DFT results

According to PBE+U, hexagonal Co3Sr2BaO6 in P6_322 has a highest spin magnetic moment among all atomic sites of 2.510 Bohr magnetons.
According to DFT-r2SCAN, rutile CoF2 (under biaxial strain of -3.6% in the (001) plane) has a highest spin magnetic moment among all atomic sites of 2.738 Bohr magnetons, an energy relative to the unstrained structure of 16.88 meV atom⁻¹ and an average in-plane normal stress (+ tensile, − compressive) of -6.371 GPa. Measurements on unstrained CoF2 (P42/mnm) find an ordered moment of 2.57 μB (for Co, at a low temperature).
According to DFT-PBE, tetragonal MoV4As3 in I4/mcm has a highest spin magnetic moment among all atomic sites of 0.000 Bohr magnetons.
At the PBE+U level, orthorhombic PbNi3TeO8 in Fdd2 shows a highest spin magnetic moment among all atomic sites of 1.760 Bohr magnetons.
At the DFT-PBE level, Cr4MnBi2 in I4/mcm shows a highest spin magnetic moment among all atomic sites of 1.740 Bohr magnetons.
According to DFT-PBE, orthorhombic NiMo3C3 in Cmcm has a highest spin magnetic moment among all atomic sites of 0.000 Bohr magnetons.
According to PBE+U, cubic NiAgK2F6 in Fm-3m has a highest spin magnetic moment among all atomic sites of 1.740 Bohr magnetons.
At the DFT (LDA) level, trigonal SnMnN2 in P3m1 (under biaxial strain of -1.5% in the (0001) plane) shows a highest spin magnetic moment among all atomic sites of 1.950 Bohr magnetons.
At the DFT-PBEsol level, hexagonal ordered MnS0.5Se0.5 in P-6m2 (+2% uniaxial deformation along [1-100], cell otherwise fixed) shows a highest spin magnetic moment among all atomic sites of 3.715 Bohr magnetons, an energy relative to the unstrained structure of 1.238 meV atom⁻¹ and a σ_uniaxial (tensile > 0) of 1.519 GPa.
According to DFT-r2SCAN, SrSb2Cr2O8 in R-3 has a highest spin magnetic moment among all atomic sites of 2.870 Bohr magnetons.
At the DFT-PBEsol level, CdMnTe2 in Pmmm shows a highest spin magnetic moment among all atomic sites of 3.993 Bohr magnetons.
At the DFT-r2SCAN level, a nanosheet of CrVCl6 (under an in-plane biaxial strain of +3%) shows a highest spin magnetic moment among all atomic sites of 2.969 Bohr magnetons.
At the DFT-HSE06 level, trigonal CrCuS2 in P-3m1 shows a highest spin magnetic moment among all atomic sites of 2.874 Bohr magnetons. When CrCuS2 (R3m) is measured, the ordered moment is 2.37 μB (for Cr, by neutron diffraction).
According to rev-vdW-DF2, monoclinic MnPTe3 in C2 has a highest spin magnetic moment among all atomic sites of 2.485 Bohr magnetons.
At the DFT-PBE level, tetragonal Sn2Ni4Ca in I4/mcm shows a highest spin magnetic moment among all atomic sites of 0.000 Bohr magnetons.
According to PBE+U, orthorhombic RuEuGe2 in Pnma has a highest spin magnetic moment among all atomic sites of 6.700 Bohr magnetons.